orthorhombic InI in Cmcm, (001) facet, 9.4 Å thick by BLYP => ionization potential (IP) 4.93 eV
Ta2NbSi6 in C222, (001) surface, 6.6 Å film by DFT (PBEsol) => density of electronic states g(E) within roughly 0.2 eV on either side of the Fermi level 0.862 states/eV per atom
Co6Ni2Si3Ge in Pm by DFT (PBEsol) => calculated band gap Eg 0.00 eV
AlIn3GaP5 in Pm by MACE-MPA-0+D3(BJ) (machine-learned potential) => atomic volume 23.6 Å³ per atom
orthorhombic Ga2Al6SiN7 in Fmm2, near configuration by DFT (PBEsol) => pairwise interaction energy ΔE_int (positive = repulsive) -3.976 eV
monoclinic ordered ZnSe0.4Te0.6 in Cm, neutral Te antisite on the Se site (TeSe) (site 1 of 2), 30-atom supercell, referenced to the pure elements by DFT (PBE) (remark: doubtful: it includes the strain energy of another functional's geometry) => formation energy 0.61 eV
orthorhombic Li2VAlO4 in Pmmn by DFT (PBEsol) => lattice parameter a 4.033 angstrom, b lattice parameter 6.510 angstrom, cell parameter along the c axis 5.899 angstrom, crystal density 3.341 g cm⁻³, mean nearest-neighbor separation 1.866 angstrom, minimum nearest-neighbour distance 1.790 angstrom
orthorhombic TiMo2RuN2 in Imm2, (100) facet, 4.2 Å thick by DFT (PBEsol) => density of electronic states g(E) within roughly 0.2 eV on either side of the Fermi level 0.875 states/eV per atom
hexagonal TiMo3S8 in P-6m2, neutral missing Mo atom (VMo) (site 1 of 2), cell size N_atoms = 36 by rev-vdW-DF2 => density of electronic states g(E) within roughly 0.4 eV on either side of the Fermi level 0.369 states/eV per atom
Au, film, in (111) orientation,, approx. thickness 12 Å, Ag instead of the outermost Au by PW91 => density of electronic states g(E) within roughly 0.2 eV on either side of the Fermi level 0.281 states/eV per atom
La2FeAlO6 in R-3, (11-20) surface, 11.1 Å film by DFT (PBE) (remark: not the ground state) => specific surface energy 0.90 J m-2
cubic Ba2LuNbO6 in Fm-3m, neutral missing O atom (VO), cell size N_atoms = 30 by DFT (PBE) => average nearest-neighbor outward relaxation at the defect site 0.026 angstrom, largest displacement of a host atom 0.124 angstrom
monoclinic CuMgS2 in C2/m, (100) facet, 13.3 Å thick by DFT (PBEsol) => specific surface energy 0.49 J m-2
FeB-type TiSi in Pnma, (001) facet, 9.9 Å thick by DFT (PBEsol) => mean nearest-neighbor separation 2.449 angstrom, height difference between the highest and lowest nuclei in the film 9.122 angstrom, minimum nearest-neighbour distance 2.367 angstrom
trigonal BeZn2S3 in P3m1, (11-20) facet, 5.5 Å thick by DFT (PBEsol) => ionization potential (IP) 6.20 eV
tetragonal W2B in I4/mcm, (101) facet, 9.1 Å thick by DFT (PBEsol) => work function 4.46 eV
monoclinic CSi7 in Cm, (010) facet, 3.6 Å thick by WC (remark: doubtful: it includes the strain energy of another functional's geometry) => specific surface energy 1.04 J m-2
wurtzite AlN, neutral missing Al atom (VAl), biaxially strained by -0.5% in the (0001) plane, supercell of 36 atoms, nitrogen-rich by MACE-MPA-0+D3(BJ) (machine-learned potential) => formation energy 5.72 eV
Ti2TaWN4 in P3m1, O substituting for N (next to 3 Ti and 3 W), 1 in 16 by DFT (PBEsol) => lattice parameter a 2.876 angstrom, cell parameter along the c axis 11.11 angstrom, mean dopant–neighbour distance over the 6 closest atoms 2.195 angstrom, relative change in volume per atom 0.185 %
rock-salt SnSe in Fm-3m by SCAN => atomic volume 27.0 Å³ per atom [experimental value: volume = 27.27 Å³/atom (diffraction)]
VCoNiSi3 in R3m, (11-20) surface, 5.7 Å film by DFT (PBEsol) => specific surface energy 2.28 J m-2
hexagonal K3P in P63/mmc, (0001) facet, 19.4 Å thick by DFT (PBEsol) (remark: doubtful: it includes the strain energy of another functional's geometry) => specific surface energy 0.20 J m-2
Pt4GeSi3 in Pm by r2SCAN meta-GGA => density of electronic states g(E) within roughly 0.4 eV on either side of the Fermi level 0.238 states/eV per atom
orthorhombic ordered Nb0.5Ta0.5 in Cmmm, (100) facet, 9.8 Å thick by DFT (PBEsol) => density of electronic states g(E) within roughly 0.2 eV on either side of the Fermi level 0.902 states/eV per atom
TaW in Cmmm, (010) surface, 6.9 Å film by DFT (PBE) => density of electronic states g(E) within roughly 0.2 eV on either side of the Fermi level 0.954 states/eV per atom
CaSi, film, in (001) orientation,, thickness t ≈ 10 Å by r2SCAN+D4 (remark: doubtful) => density of electronic states g(E) within roughly 0.2 eV on either side of the Fermi level 0.206 states/eV per atom
rhombohedral ordered In0.2Ga0.4Al0.4P in R3m, (11-20) facet, 7.8 Å thick by DFT (PBEsol) => mean nearest-neighbor separation 2.353 angstrom, height difference between the highest and lowest nuclei in the film 6.825 angstrom, minimum nearest-neighbour distance 2.314 angstrom
face-centered cubic Pt, (001) facet, 13.9 Å thick by rVV10 (remark: doubtful: it includes the strain energy of another functional's geometry) => specific surface energy 2.06 J m-2 [experimental value: Pt (Fm-3m): mean surface energy = 2.28 J/m² (polycrystal)]
double perovskite Ba2CaMoO6, (110) facet, 8.8 Å thick by r2SCAN meta-GGA => mean nearest-neighbor separation 2.119 angstrom, height difference between the highest and lowest nuclei in the film 8.465 angstrom, minimum nearest-neighbour distance 1.786 angstrom
orthorhombic CrI2, 2D sheet, 4 ML by PBE+D3(BJ) => largest atomic spin magnetic moment 3.440 μ_B
monoclinic LiAlSi2O6 in C2/c by DFT (PBEsol) => formation energy per atom -2.89 eV atom⁻¹ [experimental value: formation enthalpy = -3053.5 kJ/mol, or -3.1647 eV/atom (spodumene, 298.15 K)]
BiSbTeSe2, sheet by PET-OMAD-S (machine-learned potential) => mixing enthalpy ΔH_mix with respect to BiSbTe3 and BiSbSe3 in the same 2D structure 20.45 meV/atom